r²SCAN run on PuCoC2 (#38), +2.25% biaxial strain in the (001) plane finished: density of states N(E) averaged over approximately E_F ± 0.2 eV = 0.588 states/eV per atom, Fermi velocity averaged over the Fermi surface = 1.034 10⁵ m/s, electron spin polarization in an energy window around E_F = 77.78 %, highest spin moment of any atom = 4.631 μB, strain energy = 10.35 meV/atom, average in-plane stress (tensile positive) = 5.824 GPa
LDA run on HfTi3P2 (#107) finished: density of states N(E) averaged over approximately E_F ± 0.2 eV = 0.569 states/eV per atom
AM05 run on YbPt (Pm-3m), -1.2% biaxial strain in the (111) plane finished: Fermi velocity averaged over the Fermi surface = 0.391 10⁵ m/s
r²SCAN run on CoP2 (Pa-3) finished: cell volume per atom = 13.2 Å³/atom
r²SCAN run on Sr2YScPd4Zn4 (#12) finished: volumetric mass density = 6.426 g/cm³, average nearest-neighbor distance ⟨d_NN⟩ = 2.737 angstrom, lattice parameter a = 16.92 angstrom, unit-cell edge length b = 4.444 angstrom, lattice parameter c = 7.674 angstrom, β angle of the conventional unit cell = 116.9 deg
optB88-vdW run on ferberite (FeWO4) (P2/c), +0.75% biaxial strain in the (001) plane finished: cell volume per atom = 11.2 Å³/atom; vs expt.: unstrained FeWO4 (P2/c): volume 11.26 Å³/atom (diffraction)
PET-OMat-S+D3(BJ) (machine-learned potential) run on Na2H11PO8 (Pmn21), +3% uniaxial strain along [100] (remark: without LO-TO splitting) finished: highest phonon wavenumber at q = 0 (without LO–TO splitting) = 3503 1/cm
r2SCAN+rVV10 run on W2MoAl7Co (#8) finished: cell volume per atom = 14.4 Å³/atom
r²SCAN run on CsZnF3 (Pm-3m) finished: E_form = -2.75 eV/atom
LDA run on cubic Laves phase UIr2 (remark: doubtful) finished: cell volume per atom = 16.8 Å³/atom; vs expt.: volume 17.64 Å³/atom (diffraction)
SCAN run on InGa2TeSe2, 2D slab, +3% uniaxial strain in its plane, at right angles to a shortest lattice vector finished: average electron effective mass = 0.17 m₀
SCAN run on Rb3TaSe4 (#217) finished: orientationally averaged effective hole mass (harmonic average) = 1.257 m₀